First-principles data

1. Heusler Pd2TiAl (space group Fm-3m), (110) surface: DFT (r2SCAN) surface formation energy 1.6 J m-2
2. orthorhombic CaLu2Rh2GeSi2 (041) surface (space group #36): DFT (r2SCAN) surface formation energy 1.2 J m-2
3. monoclinic LuNbO4 (space group #12): hybrid DFT (HSE06) theoretical minimum direct band gap 5.35 eV
4. monoclinic CdSnGeO5 (space group #15): hybrid DFT (HSE06) average volume per atom 13 Å³ per atom
5. monoclinic Ba3PdV4(PO4)8 (space group #5): r2SCAN+U (remark: the magnetic order is undecided) magnetization M 0.0 Bohr magnetons per atom
6. monoclinic Pb3SiO5 (space group #4): DFT (r2SCAN) theoretical bandgap 2.6 eV
7. SrAg2GeS4 (space group I-42m): HSE06+D3 theoretical minimum direct band gap 1.81 eV, theoretical E_gap with SO coupling 1.37 eV, D_calc 4.88 g/cm³, E_compound − E_competing phases -31 meV atom⁻¹; vs observed: band gap 1.73 eV (tetragonal Ag2BaGeS4 type, powder, diffuse reflectance), density 4.688 g/cm³ (tetragonal, calculated from X-ray cell)
8. monoclinic Y3Hf2N5 (space group #12): DFT (r2SCAN) D_calc 8.73 g/cm³, E_compound − E_competing phases 12 meV atom⁻¹, cohesive energy (E_coh) 6.87 eV atom⁻¹, Fermi-level density of states 0.19 per eV per atom
9. orthorhombic Ba2ZrSe2S2 (space group #55): hybrid DFT (HSE06) theoretical bandgap 2.2 eV
10. TlCrGeSeS3 (space group P-1), (001) surface: DFT (r2SCAN) surface formation energy 0.1 J m-2
11. cubic PbSc2S4 (space group #227): r2SCAN+rVV10 magnetization M 0.0 Bohr magnetons per atom
12. monoclinic AgTa3V2O13 (space group #5): r2SCAN+rVV10 average volume per atom 12 Å³ per atom
13. monoclinic Zn2Al2Se5 (space group #9): HSEsol average volume per atom 23 Å³ per atom
14. Ni3Sn-type LaAl3: DFT (r2SCAN) rms group velocity of electrons at the Fermi energy 5.59 10⁵ m/s, a-axis plasma frequency 2.65 eV, intraband plasma frequency for b-axis polarisation 2.65 eV, c-axis plasma frequency 4.79 eV
15. Zr2O3 (space group P42/nmc): DFT (r2SCAN) formation energy -3.4 eV atom⁻¹
16. monoclinic Lu4ZrN4 (space group #12): DFT (r2SCAN) D_calc 10.75 g/cm³, E_compound − E_competing phases 38 meV atom⁻¹, cohesive energy (E_coh) 6.49 eV atom⁻¹, Fermi-level density of states 0.23 per eV per atom
17. orthorhombic CsPt4Ge3 (space group #63): DFT (r2SCAN) average volume per atom 25 Å³ per atom
18. trigonal MgHgAl (0001) surface (space group #164): DFT (r2SCAN) work function 4.2 eV
19. monoclinic Y23AgAl8O48 (space group #6), gap: HSE06, wavelength: 589, thickness: 500: DFT (r2SCAN) theoretical Kane energy at the minimum direct band gap 0.00 eV
20. orthorhombic RhIrSnTe (space group #31): r2SCAN+rVV10 magnetization M 0.0 Bohr magnetons per atom
21. Ca3N2 (space group Ia-3): DFT (r2SCAN) D_calc 2.66 g/cm³, E_compound − E_competing phases -63 meV atom⁻¹, cohesive energy (E_coh) 4.13 eV atom⁻¹; vs observed: density 2.63 g/cm³ (given as specific gravity)
22. trigonal Ca3Mg2As2Te2 (space group #164): r2SCAN+rVV10 average volume per atom 27 Å³ per atom
23. tetragonal Rb2Cu2HfTe4 (space group #132), H interstitial defect: the study of a defect (r2SCAN, against HSE06's band edges) formation energy of H_i⁺ at the VBM 1.20 eV
24. Ag2IF (space group Cmce): r2SCAN+rVV10 magnetization M 0.0 Bohr magnetons per atom